At the r2SCAN+U level, Y$_{7}$TiGeW$_{7}$O$_{32}$ (P1) shows a volume of 12 Å³ per atom.

According to DFT-r2SCAN, AuMgEr (P$\bar{6}$2m) (remark: 4f moments left out) has a magnetic moment of 0.0 μB per atom.

According to r2SCAN+D4, AgC4N3 (Pc) (no spin) has a volume of 15 Å³ per atom.

According to DFT-HSE06, Nb$_{8}$SnCa$_{7}$F$_{48}$ (Cm) has a calculated band gap of 1.1 eV.

Experimentally, Cu2WO4 (P1) has a volume of 12.58 Å³/atom (diffraction). At the r2SCAN+U level, Cu2WO4 (I41/amd) shows a volume of 13 Å³ per atom.

At the DFT-r2SCAN level, the (001) surface of Na2GaF5 (Cmcm) shows a surface energy of 0.3 J/m².

According to DFT-r2SCAN, PbS$_{2}$ (I4/mcm) has a magnetic moment of 0.0 μB per atom.

At the DFT-r2SCAN level, the (010) surface of PbB2O4 (P21/c) shows a surface energy of 0.4 J/m².

According to DFT-r2SCAN, Sn$_{2}$CuPtNa$_{2}$ (P3m1) has a volume of 20 Å³ per atom.

At the DFT-HSE06 level, InBiBa$_{2}$O$_{6}$ (C2/m) shows a calculated band gap of 1.3 eV.

According to DFT-r2SCAN, MoVC (Pna2$_{1}$) has a shear modulus of 149 GPa and a Young's modulus of 381 GPa.

According to DFT-PBEsol, OsSb$_{2}$Se (P2$_{1}$/c) has a volume of 23 Å³ per atom.

According to r2SCAN+rVV10, Pd$_{4}$Lu$_{3}$Li$_{3}$Te$_{14}$ (P3m1) has a density of 7.36 g/cm³, an energy above competing phases of 59 meV/atom, a cohesive energy of 3.82 eV/atom and a states at Fermi level of 0.31 per eV per atom.

According to DFT-r2SCAN, the (111) surface of InAsO4 (Cmcm) has a surface energy of 0.9 J/m².

According to r2SCAN+U, scaled to measurement, SrMg2N2 (P-3m1) (remark: relaxed in a mixed state, so perhaps too high) has an energy of Mn²⁺'s emission from r2SCAN+U of 2.06 eV.

According to DFT-HSE06, BiAsSe$_{3}$ (P2$_{1}$/c) has a calculated least direct gap of 1.27 eV and a calculated band gap with spin-orbit coupling of 0.89 eV.

At the DFT-r2SCAN level, RuGe (Pm$\bar{3}$m) shows a mean surface energy of the equilibrium shape of 1.33 J/m², a flatness of the equilibrium shape of 1, an elongation of the equilibrium shape of 1, a sphericity of the equilibrium shape of 0.94 and a formation energy of a 5 nm particle of -0.069 eV per atom.

According to DFT (LDA), ZnHfSi (I4/mmm) has a volume of 15 Å³ per atom.

At the DFT-r2SCAN level, Cs2MgZn2Te4 (Ibam) shows a formation energy of -1.0 eV per atom.

Experiment gives CrAg2O4 (Pnma) a formation enthalpy of -712 kJ/mol, or -1.05 eV/atom (298 K). At the DFT-r2SCAN level, CrAg$_{2}$O$_{4}$ (Fddd) shows a formation energy of -1.2 eV per atom.

Experiment gives PbS (Fm-3m) a volume of 25.91 Å³/atom (150 K, diffraction). At the rev-vdW-DF2 level, PbS (P6$_{3}$/mmc) shows a volume of 27 Å³ per atom.

At the DFT-r2SCAN level, Ti5WPt7Ge5Sb2 (P1) shows a calculated band gap of 0.8 eV.

At the DFT-r2SCAN level, the (01-13) surface of Nb2C (P-3m1) shows a surface energy of 2.8 J/m².

Measurements on GaNaO2 (Pna21) find a volume of 13.12 Å³/atom (diffraction). At the r2SCAN+rVV10 level, GaNaO$_{2}$ (Pna2$_{1}$) shows a volume of 13 Å³ per atom.